Relaxed structures from a DFT study of interstitial Ti in ZnS (F-43m)

They can include metastable forms and reference structures, such as a clean host or a free molecule. Learned potentials proposed many of the starting structures, and made any amorphous part.

A periodic cell (S27TiZn27, charge +2, net moment 2 μB), relaxed in HSE06:
55
Lattice="-8.0852 0 8.0852 0 8.0852 8.0852 -8.0852 8.0852 0" pbc="T T T"
Zn -2.681 2.682 0.003
Zn -5.414 5.41 0.005
Zn -2.669 0.015 2.672
Zn -5.382 2.706 2.705
Zn -0.004 2.68 2.682
Zn -8.068 5.415 2.669
Zn -2.706 5.39 2.706
S -4.042 4.039 4.045
S -6.726 6.731 4.038
S -9.437 9.435 4.045
Zn -8.094 8.073 5.327
Zn -5.417 0.016 5.418
Zn -8.072 2.677 5.41
Zn -2.704 2.706 5.384
Zn -5.38 5.39 5.381
Zn -0.006 5.412 5.417
Zn -10.612 5.559 5.54
Zn -5.597 10.609 5.593
S -6.726 4.038 6.73
S -4.034 6.731 6.729
S -12.128 9.433 6.732
S -9.434 12.12 6.734
S -9.352 6.802 6.829
S -6.833 9.315 6.84
Zn -8.087 0.01 8.087
Zn -5.411 2.676 8.074
Zn -8.086 5.315 8.088
Zn -2.666 5.416 8.072
Zn -10.85 8.079 8.085
Zn -5.32 8.073 8.097
Zn -8.091 10.829 8.094
S -9.443 4.035 9.446
S -12.138 6.727 9.444
S -6.824 6.803 9.355
S -9.354 9.327 9.358
S -14.823 9.434 9.433
S -4.04 9.436 9.441
S -6.729 12.121 9.437
S -9.428 14.822 9.433
S -12.119 12.118 9.479
Zn -5.545 5.557 10.621
Zn -10.591 10.643 10.592
Zn -13.491 8.098 10.766
Zn -8.083 8.079 10.851
S -9.441 6.727 12.139
S -6.729 9.433 12.13
S -12.137 9.526 12.14
Ti -12.127 12.12 12.129
S -9.475 12.118 12.123
S -12.129 14.768 12.134
S -14.753 12.106 12.151
Zn -10.764 8.098 13.491
S -12.145 12.107 14.749
S -9.431 9.435 14.825
S -14.827 14.824 14.829

A periodic cell (S27TiZn27, charge +1, net moment 3 μB), relaxed in HSE06:
55
Lattice="-8.0852 0 8.0852 0 8.0852 8.0852 -8.0852 8.0852 0" pbc="T T T"
Zn -5.387 2.702 2.7
Zn -2.7 5.39 2.701
Zn -10.77 8.084 2.688
Zn -8.08 10.773 2.695
S -4.042 4.038 4.046
S -6.733 6.727 4.038
S -9.437 9.432 4.042
Zn -8.086 8.083 5.338
Zn -2.698 2.701 5.388
Zn -5.387 5.391 5.388
Zn -13.485 8.085 5.403
Zn -8.082 13.485 5.406
Zn -10.641 5.539 5.531
Zn -5.54 10.641 5.54
S -6.729 4.029 6.732
S -4.034 6.726 6.735
S -12.13 9.433 6.734
S -9.436 12.125 6.737
S -9.36 6.795 6.814
S -6.804 9.35 6.81
Zn -8.086 0.009 8.086
Zn -8.085 5.325 8.087
Zn -10.837 8.083 8.087
Zn -5.332 8.082 8.089
Zn -13.479 10.772 8.092
Zn -8.085 10.828 8.088
Zn -2.693 10.775 8.081
Zn -10.766 13.485 8.09
Zn -5.405 13.486 8.085
S -9.439 4.029 9.443
S -12.135 6.727 9.441
S -6.809 6.797 9.363
S -14.823 9.431 9.436
S -9.363 9.35 9.368
S -4.038 9.432 9.442
S -6.734 12.125 9.44
S -9.429 14.824 9.432
S -12.117 12.122 9.458
Zn -5.529 5.537 10.643
Zn -10.633 10.641 10.632
Zn -13.483 8.093 10.775
Zn -8.084 8.082 10.84
Zn -8.089 13.486 10.768
S -9.437 6.726 12.138
S -6.731 9.433 12.134
S -12.129 9.457 12.129
S -14.798 12.122 12.141
Ti -12.129 12.133 12.129
S -9.457 12.124 12.12
S -12.127 14.799 12.132
Zn -10.774 8.094 13.483
Zn -8.092 10.774 13.479
S -9.434 9.432 14.824
S -12.138 12.125 14.802
S -14.826 14.823 14.829

A periodic cell (S27TiZn27, net moment 2 μB), relaxed in HSE06:
55
Lattice="-8.0852 0 8.0852 0 8.0852 8.0852 -8.0852 8.0852 0" pbc="T T T"
Zn -7.96 5.38 2.63
Zn -10.701 8.073 2.63
Zn -5.35 8.008 2.672
S -4.004 3.983 4.015
S -6.687 6.697 4.032
S -9.381 9.384 4.01
Zn -10.604 5.342 5.292
Zn -8.104 7.983 5.344
Zn -7.973 2.632 5.385
Zn -5.348 5.342 5.364
Zn -2.648 8.002 5.386
Zn -10.738 10.732 5.357
Zn -5.505 10.465 5.564
S -6.691 4.009 6.724
S -9.43 6.671 6.734
S -4.019 6.693 6.717
S -12.076 9.371 6.698
S -9.378 12.069 6.695
S -6.853 9.256 6.841
Zn -8.078 5.312 8.043
Zn -2.611 5.378 7.989
Zn -13.435 10.726 8.009
Zn -10.763 8.037 8.068
Zn -5.348 8.007 8.091
Zn -8.112 10.745 8.12
S -12.101 12.139 9.223
S -9.395 3.969 9.414
S -12.087 6.669 9.412
S -6.784 6.708 9.383
S -9.418 9.348 9.414
S -14.749 9.381 9.402
S -4.005 9.376 9.393
S -6.682 12.062 9.389
S -9.363 14.776 9.387
Zn -5.293 5.477 10.527
Zn -16.11 10.714 10.739
Zn -10.738 5.336 10.76
Zn -8.081 8.056 10.776
Zn -5.349 10.729 10.75
Ti -10.786 10.811 10.84
S -9.39 6.672 12.113
S -6.688 9.364 12.089
S -9.162 12.127 12.123
S -12.074 14.862 12.071
S -12.172 9.273 12.204
S -14.817 12.037 12.157
Zn -12.375 12.12 12.27
Zn -13.43 16.142 13.441
Zn -16.125 13.439 13.467
S -9.375 9.379 14.781
S -12.139 12.028 14.844
S -14.765 14.779 14.793
Zn -10.726 10.712 16.138
Zn -16.109 16.139 16.138
Zn -13.441 13.431 16.153

A periodic cell (S27TiZn27, charge -2, net moment 2 μB), relaxed in HSE06:
55
Lattice="-8.0852 0 8.0852 0 8.0852 8.0852 -8.0852 8.0852 0" pbc="T T T"
Zn -5.424 8.101 2.708
S -4.05 4.049 4.025
S -6.761 6.72 4.016
S -9.469 9.447 4.013
Zn -8.132 8.055 5.319
Zn -5.495 10.569 5.283
Zn -5.416 0.11 5.375
Zn -2.798 2.646 5.366
Zn -5.406 5.398 5.381
Zn -7.815 12.684 6.064
Zn -11.375 6.022 6.32
S -6.736 4.022 6.728
S -4.047 6.759 6.695
S -6.797 9.337 6.708
S -9.346 6.83 6.847
S -12.118 9.387 6.783
S -9.735 11.924 6.942
Zn -13.28 5.829 7.976
Zn -5.407 8.079 8.047
Zn -8.074 5.35 8.095
Zn -2.771 5.452 8.106
Zn -0.114 8.143 8.093
Zn -13.488 10.761 8.085
Zn -7.964 10.842 8.095
Zn -10.684 8.207 8.235
S -6.593 12.286 9.31
S -9.524 4.036 9.367
S -6.762 6.757 9.401
S -14.858 9.403 9.413
S -4.078 9.442 9.396
S -12.083 12.071 9.392
S -9.448 14.812 9.434
S -9.304 9.496 9.542
S -12.01 6.837 9.602
Zn -5.313 5.424 10.569
Zn -8.161 2.698 10.676
Zn -2.719 8.096 10.732
Zn -5.428 10.866 10.701
Zn -8.06 13.383 10.734
Zn -10.674 5.441 10.889
Zn -8.1 8.019 10.891
Zn -10.708 10.843 10.877
S -14.638 11.989 11.757
S -12.18 14.867 12.046
S -12.069 9.325 12.056
S -6.729 9.514 12.073
S -9.427 12.251 12.132
S -9.245 6.567 12.266
Zn -10.671 8.009 13.378
Zn -8.154 10.845 13.388
Ti -13.617 13.331 13.587
S -11.847 11.715 14.284
S -9.44 9.436 14.769
S -14.959 15.084 14.759
Zn -10.863 10.764 16.068

A periodic cell (S27TiZn27, charge -4), relaxed in HSE06:
55
Lattice="-8.0852 0 8.0852 0 8.0852 8.0852 -8.0852 8.0852 0" pbc="T T T"
Zn -7.772 5.548 2.589
Zn -5.351 2.708 2.71
S -9.483 9.378 4
S -3.999 4.044 4.053
S -6.581 6.851 4.071
S -7.109 11.641 4.841
Zn -5.319 5.411 5.406
Zn -0.105 5.457 5.398
Zn -8.191 8.065 5.361
Zn -10.728 10.717 5.381
Zn -7.703 2.648 5.476
Zn -3.26 8.734 5.852
Zn -5.076 10.355 6.046
S -9.554 6.593 6.536
S -12.1 9.354 6.729
S -4.016 6.706 6.808
S -9.533 12.147 6.822
S -6.569 4.087 6.866
S -6.942 9.265 6.903
Zn -3.062 10.558 7.7
Zn -8.285 5.34 8.009
Zn -10.665 8.032 8.044
Zn -8.117 0.097 8.1
Zn -13.473 5.533 8.052
Zn -5.354 8.113 8.108
Zn -8.156 10.797 8.12
Zn -13.342 10.72 8.184
Zn -10.748 13.519 8.182
S -6.998 6.908 9.228
S -6.618 12.126 9.343
S -9.443 3.908 9.406
S -12.041 6.71 9.432
S -14.812 9.42 9.424
S -4.034 9.381 9.528
S -9.497 9.496 9.499
S -11.989 12.101 9.452
S -9.37 14.855 9.492
Zn -5.912 5.213 10.152
Zn -7.398 3.361 10.617
Zn -13.381 8.12 10.664
Zn -10.615 5.343 10.76
Zn -8.186 8.112 10.838
Zn -10.857 16.068 10.922
Zn -10.575 11.1 11.106
S -12.149 9.563 11.86
Ti -13.014 12.051 12.045
S -12.356 14.63 11.968
S -6.606 9.33 12.107
S -8.715 12.125 12.068
S -9.505 6.786 12.171
Zn -10.738 13.019 12.944
Zn -13.386 16.02 13.464
S -9.248 9.521 14.731
S -12.173 12.444 14.74
S -14.899 14.88 14.843

A periodic cell (S27TiZn27, charge -4, net moment 2 μB), relaxed in HSE06 with forces of up to 0.10 eV/Å left:
55
Lattice="-8.0852 0 8.0852 0 8.0852 8.0852 -8.0852 8.0852 0" pbc="T T T"
Zn -7.739 5.56 2.56
Zn -5.373 2.713 2.724
S -9.501 9.369 3.995
S -4.012 4.05 4.058
S -6.583 6.861 4.08
S -7.054 11.602 4.79
Zn -8.219 8.055 5.347
Zn -5.339 5.401 5.414
Zn -0.037 5.399 5.394
Zn -10.733 10.718 5.374
Zn -7.693 2.645 5.509
Zn -3.259 8.707 5.903
Zn -5.114 10.307 6.066
S -9.602 6.583 6.51
S -12.108 9.348 6.712
S -4.015 6.68 6.825
S -9.518 12.125 6.813
S -6.583 4.097 6.904
S -6.981 9.247 6.9
Zn -3.074 10.553 7.722
Zn -8.325 5.346 8
Zn -13.448 5.506 8.034
Zn -8.086 0.118 8.116
Zn -10.691 8.034 8.05
Zn -5.358 8.116 8.098
Zn -8.178 10.779 8.138
Zn -13.314 10.728 8.167
Zn -10.712 13.508 8.181
S -7.068 6.963 9.19
S -6.615 12.112 9.317
S -9.459 3.903 9.403
S -12.049 6.705 9.445
S -14.783 9.463 9.445
S -11.98 12.108 9.449
S -4.056 9.385 9.536
S -9.536 9.501 9.518
S -9.357 14.871 9.492
Zn -5.978 5.294 10.137
Zn -7.409 3.406 10.603
Zn -13.378 8.133 10.702
Zn -10.616 5.348 10.772
Zn -8.226 8.116 10.857
Zn -10.873 16.062 10.923
Zn -10.523 11.147 11.171
S -12.094 9.524 11.909
Ti -12.906 12.069 11.935
S -12.428 14.652 11.901
S -6.635 9.33 12.107
S -8.597 12.137 12.073
S -9.477 6.744 12.203
Zn -10.681 13.067 12.923
Zn -13.416 16.021 13.437
S -12.18 12.393 14.716
S -9.257 9.529 14.759
S -14.878 14.873 14.85

A periodic cell (S27TiZn27, charge -3, net moment 1 μB), relaxed in HSE06:
55
Lattice="-8.0852 0 8.0852 0 8.0852 8.0852 -8.0852 8.0852 0" pbc="T T T"
S -4.054 4.058 4.022
S -6.752 6.735 4.034
S -9.442 9.464 3.974
Zn -2.688 2.737 5.336
Zn -8.126 8.086 5.316
Zn -5.4 5.402 5.398
Zn -13.197 7.948 5.636
Zn -5.705 10.946 5.672
Zn -11.405 6.197 6.325
Zn -7.496 12.662 6.374
S -6.761 4.033 6.716
S -4.01 6.725 6.722
S -6.833 9.307 6.803
S -12.043 9.547 6.804
S -9.359 6.905 6.872
S -9.526 11.933 6.928
Zn -5.416 2.727 8.079
Zn -8.112 5.373 8.065
Zn -5.36 8.061 8.065
Zn -10.744 13.508 8.094
Zn -10.767 8.231 8.274
Zn -8.111 10.62 8.301
S -9.542 4.062 9.341
S -6.826 6.811 9.344
S -4.038 9.497 9.332
S -12.006 12.024 9.335
S -14.851 9.417 9.377
S -6.704 12.101 9.449
S -9.359 14.821 9.403
S -12.208 6.797 9.454
S -9.424 9.396 9.717
Zn -5.35 5.394 10.356
Zn -8.125 2.756 10.658
Zn -2.692 8.116 10.654
Zn -10.81 5.494 10.753
Zn -13.488 8.151 10.814
Zn -5.411 10.74 10.799
Zn -8.075 13.397 10.781
Zn -8.049 7.973 11.007
Zn -10.811 10.851 11.011
S -14.693 12.152 11.7
S -12.119 14.733 11.713
S -9.445 6.585 12.169
S -6.564 9.342 12.2
S -12.248 9.442 12.2
S -9.35 12.176 12.159
Zn -10.747 8.076 13.334
Zn -8.068 10.723 13.354
Ti -13.509 13.493 13.486
S -11.677 11.871 14.16
S -15.298 15.058 14.343
S -9.436 9.418 14.766
Zn -10.833 10.833 15.978
Zn -13.48 13.514 16.001
Zn -8.074 8.084 16.092

A periodic cell (S27TiZn27, charge -1, net moment 1 μB), relaxed in HSE06:
55
Lattice="-8.0852 0 8.0852 0 8.0852 8.0852 -8.0852 8.0852 0" pbc="T T T"
Zn -0.07 2.654 2.634
Zn -5.424 8.066 2.677
Zn -2.606 5.379 2.787
S -4.042 4.04 4.037
S -6.75 6.703 4.006
S -9.491 9.409 4.017
Zn -5.409 10.343 5.185
Zn -8.139 8.03 5.304
Zn -5.426 0.171 5.388
Zn -2.726 2.687 5.39
Zn -5.403 5.39 5.383
Zn -8.061 13.338 5.583
Zn -11.348 6.006 6.258
S -6.726 4.011 6.733
S -4.048 6.74 6.713
S -6.827 9.334 6.684
S -9.335 6.803 6.837
S -12.062 9.412 6.777
S -9.516 12.067 6.794
Zn -13.189 5.814 8.028
Zn -5.431 8.077 8.046
Zn -8.071 5.33 8.093
Zn -2.73 5.397 8.071
Zn -0.154 8.137 8.14
Zn -13.481 10.734 8.077
Zn -2.753 10.709 8.068
Zn -7.951 10.883 8.053
Zn -10.637 8.207 8.211
S -6.606 12.316 9.299
S -9.493 4.007 9.391
S -6.751 6.708 9.414
S -14.852 9.398 9.421
S -4.102 9.397 9.434
S -12.064 12.048 9.372
S -9.265 9.534 9.49
S -9.491 14.796 9.457
S -11.941 6.844 9.606
Zn -5.332 5.333 10.594
Zn -5.422 10.883 10.683
Zn -8.028 8.075 10.827
Zn -2.768 8.058 10.773
Zn -10.668 10.856 10.841
Zn -8.098 13.383 10.754
S -14.608 11.876 11.868
S -11.974 9.266 11.985
S -6.741 9.553 12.085
S -12.283 14.839 12.068
S -9.282 6.649 12.194
S -9.492 12.27 12.183
Zn -8.168 10.875 13.403
Zn -10.698 8.017 13.451
Ti -13.627 13.286 13.666
S -12.239 11.62 14.626
S -9.448 9.451 14.786
S -14.858 15.123 14.888

A periodic cell (S27TiZn27, charge +4), relaxed in DD-RSH-CAM:
55
Lattice="-8.0852 0 8.0852 0 8.0852 8.0852 -8.0852 8.0852 0" pbc="T T T"
Zn -0.155 0.13 0.133
Zn -2.578 2.552 0.121
Zn -5.406 5.39 0.29
Zn -2.565 0.13 2.547
Zn -0.143 2.551 2.557
Zn -5.393 2.713 2.714
Zn -8.066 5.383 2.718
Zn -2.736 5.366 2.715
Zn -5.408 8.043 2.719
S -4.059 4.03 4.042
S -6.743 6.714 4.043
S -9.439 9.415 4.078
Zn -5.404 0.296 5.382
Zn -8.07 2.713 5.389
Zn -2.734 2.713 5.377
Zn -10.495 5.389 5.38
Zn -5.403 5.375 5.382
Zn -0.314 5.39 5.383
Zn -8.065 8.043 5.379
Zn -2.741 8.043 5.386
Zn -5.406 10.478 5.378
S -6.744 4.03 6.725
S -4.061 6.713 6.723
S -9.417 6.76 6.773
S -12.1 9.444 6.771
S -6.783 9.394 6.765
S -9.467 12.078 6.764
Zn -8.069 5.366 8.048
Zn -2.738 5.382 8.047
Zn -5.395 8.043 8.044
Zn -5.41 2.713 8.051
Zn -10.772 8.095 8.099
Zn -8.11 10.757 8.093
S -9.445 4.064 9.424
S -6.793 6.763 9.396
S -14.794 9.415 9.43
S -9.446 9.429 9.424
S -4.095 9.416 9.42
S -12.108 12.078 9.402
S -6.78 12.078 9.45
S -9.444 14.764 9.426
S -12.098 6.76 9.454
Zn -5.402 5.39 10.472
Zn -8.12 8.099 10.749
Zn -10.778 10.757 10.758
S -9.473 6.763 12.075
S -12.106 9.394 12.086
S -6.79 9.445 12.078
S -9.421 12.079 12.088
S -14.779 12.165 12.177
S -12.191 14.753 12.174
Ti -13.489 13.464 13.467
S -9.45 9.416 14.773
S -12.198 12.167 14.756
S -14.783 14.753 14.764

A periodic cell (S27TiZn27, charge +3, net moment 1 μB), relaxed in DD-RSH-CAM:
55
Lattice="-8.0852 0 8.0852 0 8.0852 8.0852 -8.0852 8.0852 0" pbc="T T T"
Zn -0.113 0.094 0.091
Zn -2.619 2.594 0.078
Zn -5.404 5.385 0.236
Zn -2.607 0.094 2.589
Zn -0.1 2.591 2.601
Zn -5.393 2.71 2.701
Zn -8.078 5.386 2.705
Zn -2.728 5.366 2.704
Zn -5.412 8.049 2.706
S -4.059 4.032 4.038
S -6.747 6.714 4.038
S -9.441 9.418 4.069
Zn -5.403 0.266 5.381
Zn -8.082 2.708 5.39
Zn -2.725 2.71 5.374
Zn -10.543 5.384 5.383
Zn -5.404 5.377 5.38
Zn -0.263 5.387 5.384
Zn -8.077 8.049 5.375
Zn -2.728 8.049 5.388
Zn -5.401 10.509 5.384
S -6.747 4.031 6.726
S -4.059 6.714 6.726
S -9.418 6.752 6.768
S -12.104 9.449 6.768
S -6.78 9.388 6.763
S -9.466 12.086 6.76
Zn -5.412 2.71 8.062
Zn -8.077 5.366 8.06
Zn -2.729 5.385 8.058
Zn -5.394 8.049 8.058
Zn -10.777 8.09 8.094
Zn -8.108 10.758 8.088
S -9.444 4.049 9.426
S -12.105 6.752 9.45
S -6.785 6.753 9.402
S -14.804 9.418 9.429
S -9.446 9.426 9.424
S -4.084 9.418 9.421
S -12.112 12.085 9.405
S -6.778 12.086 9.444
S -9.446 14.782 9.425
Zn -5.399 5.387 10.528
Zn -8.116 8.091 10.753
Zn -10.783 10.758 10.761
S -9.471 6.753 12.082
S -12.11 9.388 12.088
S -6.787 9.45 12.081
S -14.818 12.112 12.14
S -9.424 12.086 12.09
S -12.149 14.802 12.137
Ti -13.489 13.469 13.466
S -9.449 9.418 14.782
S -12.155 12.115 14.798
S -14.823 14.802 14.801

A periodic cell (S27TiZn27, charge +2, net moment 2 μB), relaxed in DD-RSH-CAM:
55
Lattice="-8.0852 0 8.0852 0 8.0852 8.0852 -8.0852 8.0852 0" pbc="T T T"
Zn -2.683 2.683 0.001
Zn -5.41 5.408 0.002
Zn -2.672 0.012 2.676
Zn -5.382 2.706 2.704
Zn -8.07 5.412 2.672
Zn -2.706 5.389 2.706
Zn -8.086 10.766 2.684
S -4.042 4.04 4.045
S -6.725 6.731 4.038
S -9.438 9.437 4.045
Zn -8.093 8.073 5.325
Zn -5.413 0.011 5.415
Zn -8.074 2.678 5.408
Zn -2.704 2.705 5.384
Zn -5.379 5.389 5.382
Zn -0.003 5.409 5.413
Zn -10.605 5.569 5.549
Zn -5.597 10.597 5.596
S -6.725 4.038 6.728
S -4.033 6.73 6.728
S -12.128 9.435 6.731
S -9.434 12.121 6.732
S -9.343 6.812 6.839
S -6.84 9.31 6.847
Zn -8.088 0.009 8.088
Zn -5.408 2.677 8.076
Zn -8.086 5.31 8.088
Zn -2.669 5.412 8.073
Zn -10.853 8.079 8.086
Zn -5.318 8.073 8.097
Zn -8.092 10.83 8.095
S -6.834 6.814 9.345
S -9.444 4.034 9.447
S -12.139 6.726 9.444
S -9.35 9.323 9.353
S -14.823 9.435 9.433
S -4.039 9.437 9.442
S -6.728 12.122 9.437
S -9.43 14.821 9.434
S -12.124 12.122 9.487
Zn -5.552 5.568 10.612
Zn -10.593 10.634 10.593
Zn -13.489 8.097 10.767
Zn -8.084 8.079 10.854
S -9.441 6.726 12.14
S -6.727 9.434 12.13
S -12.137 9.522 12.14
S -14.743 12.111 12.146
Ti -12.127 12.119 12.129
S -9.484 12.122 12.127
S -12.129 14.761 12.134
Zn -10.766 8.097 13.489
S -12.141 12.112 14.742
S -9.431 9.436 14.824
S -14.826 14.825 14.829

A periodic cell (S27TiZn27, charge +1, net moment 3 μB), relaxed in DD-RSH-CAM:
55
Lattice="-8.0852 0 8.0852 0 8.0852 8.0852 -8.0852 8.0852 0" pbc="T T T"
Zn -5.387 2.701 2.7
Zn -2.7 5.39 2.701
Zn -10.772 8.081 2.691
Zn -8.078 10.775 2.697
S -4.043 4.039 4.046
S -6.732 6.727 4.037
S -9.438 9.433 4.042
Zn -8.086 8.082 5.337
Zn -2.698 2.701 5.388
Zn -5.387 5.39 5.388
Zn -13.483 8.082 5.4
Zn -8.08 13.482 5.404
Zn -10.639 5.539 5.533
Zn -5.541 10.638 5.541
S -6.729 4.029 6.732
S -4.033 6.727 6.734
S -12.131 9.434 6.734
S -9.436 12.126 6.736
S -9.355 6.8 6.818
S -6.807 9.347 6.814
Zn -8.086 0.009 8.086
Zn -8.085 5.322 8.088
Zn -10.838 8.082 8.086
Zn -5.33 8.081 8.089
Zn -13.477 10.774 8.094
Zn -8.085 10.828 8.088
Zn -10.768 13.482 8.092
Zn -5.403 13.483 8.083
S -9.44 4.029 9.444
S -12.135 6.727 9.441
S -6.814 6.801 9.358
S -9.36 9.347 9.365
S -14.823 9.432 9.436
S -4.037 9.434 9.443
S -6.734 12.126 9.44
S -9.43 14.825 9.432
S -12.119 12.124 9.467
Zn -5.531 5.538 10.641
Zn -10.632 10.639 10.631
Zn -13.481 8.095 10.777
Zn -8.084 8.082 10.841
Zn -8.091 13.483 10.77
S -9.438 6.726 12.139
S -6.731 9.434 12.135
S -12.129 9.467 12.129
S -14.789 12.124 12.139
Ti -12.129 12.132 12.129
S -9.467 12.126 12.121
S -12.127 14.79 12.132
Zn -10.776 8.096 13.481
Zn -8.094 10.776 13.478
S -9.434 9.433 14.824
S -12.137 12.126 14.792
S -14.825 14.824 14.828
Zn -10.78 10.777 16.165

A periodic cell (S27TiZn27, net moment 2 μB), relaxed in DD-RSH-CAM:
55
Lattice="-8.0852 0 8.0852 0 8.0852 8.0852 -8.0852 8.0852 0" pbc="T T T"
Zn -7.954 5.384 2.626
Zn -10.704 8.072 2.632
Zn -5.348 8.01 2.673
S -4.005 3.984 4.015
S -6.685 6.701 4.034
S -9.381 9.386 4.009
Zn -10.599 5.339 5.293
Zn -8.109 7.98 5.343
Zn -7.969 2.63 5.386
Zn -5.348 5.34 5.365
Zn -2.65 8.005 5.385
Zn -10.738 10.731 5.356
Zn -5.517 10.465 5.572
S -6.691 4.011 6.727
S -9.432 6.67 6.735
S -4.022 6.696 6.717
S -12.076 9.372 6.697
S -9.377 12.07 6.692
S -6.863 9.248 6.848
Zn -8.08 5.311 8.043
Zn -2.611 5.379 7.987
Zn -13.434 10.725 8.009
Zn -10.767 8.034 8.066
Zn -5.349 8.005 8.094
Zn -8.112 10.749 8.12
S -12.098 12.136 9.223
S -9.396 3.968 9.414
S -12.086 6.67 9.414
S -6.789 6.708 9.383
S -9.416 9.342 9.41
S -14.748 9.382 9.402
S -4.006 9.377 9.392
S -6.679 12.062 9.387
S -9.364 14.777 9.388
Zn -5.301 5.473 10.53
Zn -16.109 10.715 10.739
Zn -10.737 5.333 10.76
Zn -8.079 8.053 10.78
Zn -5.348 10.727 10.75
Ti -10.77 10.806 10.83
S -9.392 6.673 12.114
S -6.686 9.363 12.089
S -9.151 12.126 12.119
S -12.075 14.859 12.072
S -12.174 9.284 12.205
S -14.814 12.039 12.155
Zn -12.373 12.12 12.275
Zn -13.429 16.14 13.441
Zn -16.124 13.44 13.466
S -9.376 9.381 14.78
S -12.141 12.031 14.839
S -14.766 14.782 14.794
Zn -10.728 10.713 16.137
Zn -16.111 16.14 16.139
Zn -13.44 13.433 16.152

A periodic cell (S27TiZn27, charge -1, net moment 1 μB), relaxed in DD-RSH-CAM with forces of up to 0.11 eV/Å left:
55
Lattice="-8.0852 0 8.0852 0 8.0852 8.0852 -8.0852 8.0852 0" pbc="T T T"
Zn -0.083 2.644 2.618
Zn -5.42 8.066 2.677
Zn -2.603 5.375 2.792
S -4.043 4.04 4.04
S -6.745 6.704 4.004
S -9.494 9.41 4.017
Zn -5.415 10.362 5.185
Zn -8.135 8.03 5.296
Zn -5.433 0.149 5.39
Zn -2.745 2.67 5.392
Zn -5.403 5.391 5.386
Zn -8.096 13.309 5.582
Zn -11.311 5.984 6.249
S -6.718 4.007 6.736
S -4.05 6.749 6.71
S -6.83 9.342 6.677
S -9.307 6.812 6.848
S -12.067 9.384 6.782
S -9.549 12.052 6.803
Zn -13.171 5.819 8.022
Zn -5.434 8.086 8.039
Zn -7.935 10.9 8.039
Zn -8.06 5.324 8.097
Zn -2.743 5.402 8.075
Zn -0.153 8.133 8.138
Zn -13.477 10.721 8.074
Zn -2.75 10.696 8.073
Zn -10.619 8.208 8.221
S -6.593 12.336 9.293
S -9.498 4.011 9.386
S -6.748 6.719 9.413
S -14.852 9.392 9.419
S -4.104 9.39 9.441
S -12.071 12.042 9.373
S -9.247 9.562 9.5
S -9.493 14.795 9.455
S -11.927 6.853 9.62
Zn -5.335 5.336 10.584
Zn -5.421 10.888 10.678
Zn -2.766 8.049 10.777
Zn -8.024 8.08 10.829
Zn -8.099 13.385 10.755
Zn -10.665 10.87 10.854
S -14.649 11.901 11.862
S -11.975 9.277 11.984
S -6.741 9.563 12.09
S -12.269 14.823 12.076
S -9.272 6.643 12.197
S -9.507 12.303 12.206
Zn -10.697 8.019 13.448
Zn -8.176 10.885 13.407
Ti -13.62 13.29 13.639
S -12.223 11.623 14.638
S -9.442 9.448 14.783
S -14.901 15.076 14.867

A periodic cell (S27TiZn27, charge -2, net moment 2 μB), relaxed in DD-RSH-CAM:
55
Lattice="-8.0852 0 8.0852 0 8.0852 8.0852 -8.0852 8.0852 0" pbc="T T T"
Zn -2.654 0.053 2.601
Zn -5.457 8.136 2.745
S -4.06 4.034 4.033
S -6.771 6.696 4.017
S -9.424 9.47 4.002
Zn -5.39 0.098 5.35
Zn -8.149 8.019 5.307
Zn -2.765 2.647 5.366
Zn -5.407 5.394 5.393
Zn -5.722 10.798 5.63
Zn -7.603 12.552 6.118
Zn -11.297 5.894 6.407
S -6.745 4.035 6.746
S -4.023 6.734 6.704
S -6.88 9.239 6.824
S -12.127 9.402 6.783
S -9.352 6.869 6.907
S -9.593 11.906 6.906
Zn -13.341 5.77 7.906
Zn -8.054 5.379 8.129
Zn -2.675 5.433 8.061
Zn -5.354 8.061 8.064
Zn -13.473 10.798 8.103
Zn -10.769 8.183 8.275
Zn -8.092 10.665 8.266
S -9.547 4.059 9.343
S -6.621 12.221 9.254
S -6.769 6.821 9.419
S -14.858 9.409 9.377
S -4.034 9.477 9.358
S -12.026 12.095 9.377
S -9.394 14.831 9.395
S -12.129 6.811 9.597
S -9.453 9.452 9.679
Zn -5.256 5.503 10.498
Zn -8.144 2.734 10.637
Zn -5.414 10.854 10.687
Zn -8.027 13.378 10.685
Zn -10.728 5.448 10.86
Zn -8.13 7.997 10.95
Zn -10.833 10.864 11.031
S -14.669 12.12 11.654
S -12.098 14.912 12.025
S -6.722 9.511 12.071
S -9.387 12.284 12.107
S -12.261 9.403 12.184
S -9.329 6.559 12.269
Zn -10.75 8.051 13.326
Zn -8.149 10.861 13.382
Ti -13.473 13.341 13.437
S -11.666 11.686 14.099
S -15.029 14.968 14.612
S -9.418 9.412 14.729
Zn -10.823 10.787 15.999
Zn -8.134 8.128 16.107

A periodic cell (S27TiZn27, charge -4), relaxed in DD-RSH-CAM with forces of up to 0.10 eV/Å left:
55
Lattice="-8.0852 0 8.0852 0 8.0852 8.0852 -8.0852 8.0852 0" pbc="T T T"
Zn -5.371 2.705 2.717
Zn -8.097 5.441 2.695
Zn -10.806 8.075 2.748
S -6.702 6.791 4.03
S -9.436 9.439 4.022
S -4.015 4.041 4.058
Zn -8.04 2.747 5.3
Zn -5.341 5.441 5.357
Zn -13.343 8.044 5.406
Zn -8.106 8.143 5.391
Zn -10.788 10.705 5.428
Zn -10.582 5.748 5.478
Zn -3.202 8.72 5.836
Zn -4.98 10.438 5.888
S -6.685 4.058 6.606
S -9.431 12.13 6.727
S -4.052 6.719 6.779
S -6.795 9.364 6.838
S -12.153 9.455 6.838
S -9.16 6.709 6.904
Zn -3.08 10.592 7.691
Zn -10.727 8.05 8.023
Zn -8.041 10.852 8.046
Zn -13.487 5.506 8.07
Zn -10.708 13.51 8.069
Zn -5.417 8.047 8.168
Zn -5.64 2.988 8.437
Zn -7.879 4.981 8.459
S -9.794 3.844 9.287
S -9.22 9.31 9.331
S -12.085 6.742 9.44
S -14.861 9.284 9.423
S -6.71 12.18 9.448
S -9.408 14.88 9.416
S -6.749 6.806 9.546
S -4.089 9.387 9.52
S -11.893 12.159 9.458
Zn -6.135 4.705 10.382
Zn -7.969 2.956 10.522
Zn -10.493 10.716 10.473
Zn -13.403 8.127 10.741
Zn -10.703 5.36 10.755
Zn -8.095 8.011 10.927
S -11.979 9.571 11.781
S -6.678 9.416 12.148
Ti -12.421 12.165 12.085
S -9.498 12.178 12.108
S -12.123 14.72 12.071
S -9.542 6.757 12.181
S -14.91 11.785 12.523
Zn -8.117 5.371 13.346
S -12.116 12.554 14.669
S -14.85 14.806 14.735
S -9.234 9.467 14.754
Zn -8.054 8.056 16.08
